At the PBEsol level, O3-type NaFeO2 (remark: not the ground state) shows a net magnetic moment of 1.23 μB/atom. When it is measured, the saturation moment per atom is 1.25 μB (in a saturating field, pulsed-field magnetization to 25 T). At the LDA level, TaVS5 (Pm) (at 12 GPa) shows a density of states within about 0.2 eV of the Fermi level of 0.591 states/eV per atom. At the PBEsol level, Cd4S3Se (P3m1) shows a density of 5.058 g/cm³, a mean distance to the nearest neighbour of 2.540 Å, a lattice constant a of 4.173 Å, a lattice constant c of 13.60 Å and a mean distance from the Cd site to its 4 nearest neighbours of 2.555 Å. According to LDA, Hf2CN (C2/m) has a computed band gap of 0.00 eV. According to HSE06@PBE, TeI2 (P42/mnm) has a computed band gap of 1.38 eV. At the rev-vdW-DF2 level, 3C-SiC shows a volume of 10.4 Å³/atom. Experiment gives it a volume of 10.35 Å³/atom (diffraction). At the PBEsol level, In3AsSb2 (Imm2) (remark: without LO-TO splitting) shows a highest zone-center phonon frequency of 209 cm-1. At the LDA level, InSe (Pnnm) (relaxed from the Pnnm structure) shows a formation energy of -0.49 eV/atom. In the lab, InSe (phase not stated) shows a formation enthalpy of -120 kJ/mol. According to PBEsol, ThPdSn (F-43m) (remark: without LO-TO splitting) has a highest zone-center phonon frequency of 140 cm-1. At the r²SCAN+rVV10 level, MgGe2SiO5 (P3m1) (remark: doubtful: the gap is so narrow that the bands may be inverted) shows a mean electron effective mass of 0.67 m_e. According to r²SCAN, TiCr3S6 (R3) has a density of states within about 0.2 eV of the Fermi level of 0.482 states/eV per atom, a spin polarisation near the Fermi level of 84.53 % and a largest spin moment on one atom of 2.873 μB. According to GFN1-xTB (tight binding), Sn2Ge5Si (P3m1) (+3.6% [0001]/[11-20] shear strain) has an energy relative to the unstrained cell of 2.215 meV/atom and a shear stress of 0.759 GPa. At the MACE-MPA-0 (machine-learned potential) level, InGa2AsSb2 (P3m1) (+1.5% [0001]/[1-100] shear strain) shows an energy relative to the unstrained cell of 0.413 meV/atom and a shear stress of 0.295 GPa. At the PBE+U level, Na2Mn3TaO8 (P63mc) shows a volume of 11.9 Å³/atom. According to LDA, YInGa2O6 (P-3m1) (-1.5% biaxial strain in the (0001) plane) has a computed band gap of 1.94 eV. According to PBE+D3(BJ), W3MoS8 (Imm2) (+1.6% biaxial (010) strain at constant perpendicular cell length) has a mean electron effective mass of 0.56 m_e. At the PBE level, PbZrO3 (Pm-3m) (fixed PbTiO3 cell) shows a computed smallest direct gap of 2.485 eV. At the PBE level, Cu2Ni3Sn2 (Cm) (biaxially strained by +2.4% in the (100) plane) shows a density of states within about 0.2 eV of the Fermi level of 0.624 states/eV per atom, an energy relative to the unstrained cell of 3.266 meV/atom and a mean in-plane stress, positive in tension of 1.194 GPa. According to PBE, DyFe9Pb2 (P4/mbm) has a volume of 15.2 Å³/atom. According to PBE, MgZnO2 (P3m1) has a shear modulus (Hill average) of 44.49 GPa, a Young's modulus (Hill average) of 118.9 GPa, an elastic constant C11 of 188.9 GPa, an elastic constant C12 of 99.95 GPa and an elastic constant C13 of 86.64 GPa. According to LDA, SnSi3 (P3m1) has an elastic constant C44 of 39.89 GPa, a Poisson's ratio (Hill average) of 0.243, a Vickers hardness (empirical estimate) of 7.303 GPa, a longitudinal speed of sound in a polycrystal of 6.177 km/s, a transverse speed of sound in a polycrystal of 3.599 km/s and an elastic Debye temperature of 420.6 K. At the PBE level, Au6InSn (Pmm2) (fixed Cu6InSn cell) shows a mean distance to the nearest neighbour of 2.661 Å and a mean distance from the Au site to its 12 nearest neighbours of 2.817 Å. At the PBE level, delafossite LaCuO2 (R-3m) shows a volume of 18.5 Å³/atom. In experiments on it, the volume is 18.10 Å³/atom (diffraction). At the PET-OMat-S (machine-learned potential) level, Ge5Si7 (P3m1) shows a shear modulus (Hill average) of 52.10 GPa, a Young's modulus (Hill average) of 125.9 GPa, an elastic constant C11 of 145.4 GPa, an elastic constant C12 of 40.52 GPa, an elastic constant C13 of 26.75 GPa and an elastic constant C33 of 167.4 GPa. At the PBEsol level, ScAlO3 (Cm) (biaxially strained by -1.5% in the (100) plane) shows an energy relative to the unstrained cell of 3.320 meV/atom and a mean in-plane stress, positive in tension of -2.886 GPa. At the r²SCAN level, ScInN2 (P4/mmm) (uniaxial ε_[110] = +1%, ε_⊥ = 0) shows an energy relative to the unstrained cell of 1.044 meV/atom and a uniaxial stress, positive in tension of 3.196 GPa. At the PW91 level, Ti6SeS5 (P-6m2) (-0.75% biaxial strain in the (0001) plane) shows a computed band gap of 0.00 eV. According to r²SCAN, ZnIn5 (R32) (biaxially strained by -0.5% in the (0001) plane) has a computed band gap of 0.00 eV. According to rSCAN, fcc Ni has a net magnetic moment of 0.73 μB/atom. Experiment gives it a saturation moment per atom of 0.6 μB (fcc). At the MACE-MPA-0 (machine-learned potential) level, MgY4P4O (P-43m) shows a shear modulus (Hill average) of 31.44 GPa, a Young's modulus (Hill average) of 82.41 GPa, an elastic constant C11 of 84.19 GPa, an elastic constant C12 of 66.67 GPa and an elastic constant C44 of 68.35 GPa. At the PET-OMat-S (machine-learned potential) level, HTaO3 (R3c) shows a volume of 9.1 Å³/atom. According to HSE06@PBE, Ge2SSe (Pm) (biaxially strained by +3% in the (001) plane) has a computed band gap of 1.66 eV. Measurements on unstrained Ge2SSe (alloy, Pnma) find a band gap of 1.38 eV (polarised absorption and photoreflectance).